First-principles data

r²SCAN+rVV10 gives In₃SbS₆ (No. 11) a volume of 23.0 Å³ per atom.
r²SCAN+rVV10 predicts that Ca₃Mg₂Te₅ (No. 194) has a volume of 29.6 Å³ per atom.
r2SCAN predicts that Lu₄Bi₂Mg₅Ge₅O₂₄ (No. 122) has a volume of 11.8 Å³ per atom.
r²SCAN+rVV10 predicts that CsKSiAs₂ (No. 12) has a volume of 32.1 Å³ per atom.
HSE06 predicts that LiGaAl₂O₂N₂ (No. 115) has a volume of 10.4 Å³ per atom.
In experiments on CaSi2O5 (C2/c), the volume is 10.00 Å³/atom (diffraction). r²SCAN+rVV10 predicts that monoclinic CaSi₂O₅ has a volume of 10.0 Å³ per atom.
r²SCANh predicts that Ho₃Ga₈ (No. 71) has a volume of 19.5 Å³ per atom.
r²SCAN+rVV10 gives CuAl2PN4 (Pmn21) a volume of 10.0 Å³ per atom.
r2SCAN gives NaCu₆Rh₉O₁₈ (No. 157) a volume of 12.2 Å³ per atom.
r²SCANh gives Ba₆SrCuSn₈O₂₄ (No. 63) a volume of 13.8 Å³ per atom.
r2SCAN gives Y₃NiSb₃ (No. 119) a volume of 26.3 Å³ per atom.
r2SCAN predicts that TiWC2 (P63/mmc) has a volume of 10.1 Å³ per atom.
r²SCAN+rVV10 gives RbSbOF₄ (No. 83) a volume of 16.8 Å³ per atom.
r2SCAN predicts that HfNb₄Si₂Sb (No. 12) has a volume of 17.5 Å³ per atom.
r²SCAN+rVV10 gives Cs₂MgCd₂Te₄ (No. 72) a volume of 37.6 Å³ per atom.
r2SCAN gives NiPt3Zn4 (I4/mmm) a volume of 13.6 Å³ per atom.
r²SCAN+D4 gives Ra₂P (No. 164) a volume of 54.9 Å³ per atom.
r²SCAN+rVV10 predicts that TlCo₃S₅ (No. 11) has a volume of 16.5 Å³ per atom.
rev-vdW-DF2 gives Pr₄O₃I₄ (No. 25) a volume of 27.6 Å³ per atom.
r²SCAN+U gives alpha-trizinc divanadate a volume of 11.1 Å³ per atom.
LDA predicts that LaAg₅ (No. 191) has a volume of 19.7 Å³ per atom.
Experiment gives La2WO6 (Pmn21) a volume of 15.04 Å³/atom (298 K, diffraction). r2SCAN gives La2WO6 (Fddd) a volume of 14.3 Å³ per atom.
r2SCAN predicts that Sc₂NbGaC₂ (No. 194) has a volume of 14.7 Å³ per atom.
r2SCAN gives Rh₄Ga₂Al₃ (No. 139) a volume of 13.6 Å³ per atom.
r²SCAN+rVV10 predicts that Ac₃Te₂Se₂ (No. 199) has a volume of 32.2 Å³ per atom.
r2SCAN gives perovskite CaRhO₃ a volume of 11.3 Å³ per atom.
r2SCAN predicts that NASICON-type NaTi₂(AsO₄)₃ has a volume of 14.0 Å³ per atom.
r²SCANh gives Cd₂₇Be₆Ga₂S₃₅ (No. 1) a volume of 22.8 Å³ per atom.
When ScAlO3 (Pnma) is measured, the volume is 9.30 Å³/atom (diffraction). HSE06 gives scandium orthoaluminate (ScAlO₃) (No. 161) a volume of 9.8 Å³ per atom.
r²SCAN+rVV10 gives La₂SnSb₂Te₃ (No. 129) a volume of 31.1 Å³ per atom.
As measured, V4O9 (Pnma) has a volume of 11.76 Å³/atom (diffraction). r2SCAN predicts that V₄O₉ (No. 12) has a volume of 11.4 Å³ per atom.
r2SCAN predicts that CuAg₅ (No. 129) has a volume of 16.3 Å³ per atom.